Simulation summary

HSE06 gives TaNbV2O10 in Amm2, orthorhombic ((001) biaxial strain, ε = +3%) a calculated smallest valence-to-conduction band gap at the same k-point of 3.064 eV.
SevenNet-0 (machine-learned potential) gives Y2Re4SiGeC2 in Amm2, orthorhombic (under biaxial strain of +2.4% in the (001) plane, other dimensions fixed) a strain energy per atom of 20.87 meV/atom and an avg. in-plane stress (+ = tension) of 8.329 GPa.
PBE+D4 gives LaBiAl2O6 in R32, rhombohedral a calculated smallest valence-to-conduction band gap at the same k-point of 2.831 eV.
PBE predicts that SiSn in I-4m2 has an electronic DOS in a window of about ±0.2 eV centered on the Fermi energy of 0.416 states/eV per atom and a mean Fermi speed of 12.19 10⁵ m/s.
PBE+D3 gives AlGaN2 in P4/mmm, tetragonal (uniaxial strain ∥ [110]: -0.5%) a calculated band gap of 0.94 eV.
PBEsol gives InGaAlP3 in Imm2, orthorhombic a bulk elastic modulus of 79 GPa.
PBEsol gives MnNiSe2 in R-3m, rhombohedral (remark: doubtful) a calculated density of 6.877 g/cm^3, an average nearest-neighbor distance ⟨d_NN⟩ of 2.516 Å, a lattice parameter along the a axis of 3.597 Å, a cell length c of 17.55 Å and a mean distance between the selenium site and the 6 closest atoms of 2.541 Å.
PBE gives rock-salt HoAs ((110) biaxial strain, ε = -1.5%) (remark: not the ground state) a calculated band gap of 0.00 eV.
PBE gives PbSb2O6 in P-31m, trigonal (at 3 gigapascals) a lattice parameter along the a axis of 5.356 Å, a cell length c of 5.343 Å, a calculated density of 6.839 g/cm^3, an average nearest-neighbor distance ⟨d_NN⟩ of 2.076 Å, a distance from oxygen to the closest atom in its first coordination shell of 2.017 Å and a d_max from O to its first coordination shell of 2.017 Å. Experiment gives PbSb2O6 (P-31m) at ambient pressure a = 5.295, c = 5.372 Å (single crystal, single-crystal X-ray diffraction).
PBE predicts that Ca2AuInO4 in P4/mmm, tetragonal (same cell size and shape as Ca2AuGaO4) has an electronic DOS in a window of about ±0.2 eV centered on the Fermi energy of 0.165 states/eV per atom.
MACE-MPA-0 (machine-learned potential) gives LiBiPb2O6 in R3, rhombohedral (remark: without LO-TO splitting) a top zone-centre optical mode of 567 cm⁻¹.
PBE gives NaLiS2 in P-6m2, hexagonal a hole conductivity effective mass (directional harmonic mean) of 1.556 m0 and an energy relative to the P3m1 ordering with 50% unlike pairs of 0.250 meV/atom.
CHGNet 0.3.0 (machine-learned potential) predicts that 2H-LiNbS2 in P63/mmc, hexagonal (uniaxial strain ∥ [11-20]: -3.6%) (remark: without LO-TO splitting) has a top zone-centre optical mode of 325 cm⁻¹.
PW91 predicts that LuTlSSe in R3m, rhombohedral has a hole conductivity effective mass (directional harmonic mean) of 0.291 m0.
r2SCAN gives mawbyite (H2PbFe2As2O10) (AFM, alternating (110) planes) a largest on-site spin moment of 3.883 μ_B.
PBE predicts that TiTa3NbC5 in Imm2, orthorhombic (uniaxial strain ∥ [001]: -0.75%) has a lattice parameter along the a axis of 3.163 Å, a cell parameter along the b axis of 4.447 Å, a cell length c of 15.64 Å, a calculated density of 11.23 g/cm^3, an average nearest-neighbor distance ⟨d_NN⟩ of 2.211 Å and a distance from tantalum to the closest atom in its first coordination shell of 2.206 Å.